First-principles data

Q: What does DFT-HSE06 give for CsMgBeF5 (space group P1, no. 1)?
A: The density ρ is 2.822 g cm⁻³, the mean nearest-neighbour distance is 1.798 Å, the cell length a is 5.006 Å, the b lattice parameter is 5.008 Å, the c lattice constant is 7.035 Å and the mean first-shell distance at the F site is 1.603 Å.

Experiment gives unstrained FeSi (cubic, P213) a highest zone-centre phonon of 466 cm⁻¹ (single crystal, 20 K, infrared reflectivity with Kramers-Kronig analysis).
Task: estimate the PET-MAD-S 1.6 (machine-learned potential) result for iron monosilicide (FeSi) (space group Pm-3m, no. 221) (+2% biaxial (111) strain at constant perpendicular cell length) (remark: without LO-TO splitting).
Answer: highest phonon wavenumber at q = 0 (without LO–TO splitting) 344 cm⁻¹

Q: What does DFT-HSE06 give for SnGe4C (space group I-4m2, no. 119) (remark: doubtful: the cell is unstable against strain in DFT)?
A: The bulk modulus B is 82 GPa.

Q: What does DFT-PBEsol give for SrGa2Ge2O8 (space group P-3, no. 147)?
A: The elastic stiffness constant C44 is 24.82 GPa, the ω_max(Γ) of the simulation cell is 1007 cm⁻¹, the Poisson's ratio (Hill) is 0.347, the longitudinal sound speed in the polycrystalline material is 5.478 km/s, the polycrystalline transverse sound velocity is 2.654 km/s and the θ_D from elastic constants is 358.7 K.

Task: estimate the optB88-vdW result for Mg2Pd2Sn (space group Immm) (on the lattice of Mg2Pd2Ga).
Answer: computed electronic band gap 0.00 eV

Task: estimate the HISS result for TiNi2Al3 (space group P4/mmm).
Answer: average DOS within approximately ±0.4 eV of the Fermi level 0.340 states/eV per atom

Q: What does PET-OMAD-S (machine-learned potential) give for MgZnZr2Bi2 (space group Imma, no. 74)?
A: The polycrystalline shear modulus in the Voigt-Reuss-Hill approximation is 28.52 GPa, the polycrystalline Young's modulus (Hill) is 73.42 GPa, the ω_max(Γ) of the simulation cell is 260.8 cm⁻¹, the alloy formation enthalpy from the P4/nmm parent compounds MgZrBi and ZnZrBi is 15.70 meV per atom, the Poisson's ratio (Hill) is 0.287 and the longitudinal sound speed in the polycrystalline material is 3.407 km/s.

Task: estimate the PBE0-1/3 result for SnPb3SeTe3 (space group R3m, no. 160).
Answer: computed min. direct gap 1.510 eV

Q: What does MS1 give for LaHgO6I (space group P312, no. 149)?
A: The electron band mass is 0.56 mₑ.

Q: What does LDA (VWN) give for RaSnF6 (space group R-3)?
A: The electron band mass is 0.53 mₑ.

Task: estimate the DFT-PBEsol result for MgCd4Hg3Te8 (space group P3m1, no. 156).
Answer: bulk modulus B 40 GPa

Task: estimate the DFT-PBEsol result for Al2Tl2SSe3 (space group P3m1, no. 156) (biaxially strained by -1% in the (0001) plane).
Answer: lowest ω_opt(Γ) (< 0 if imaginary) 30.97 cm⁻¹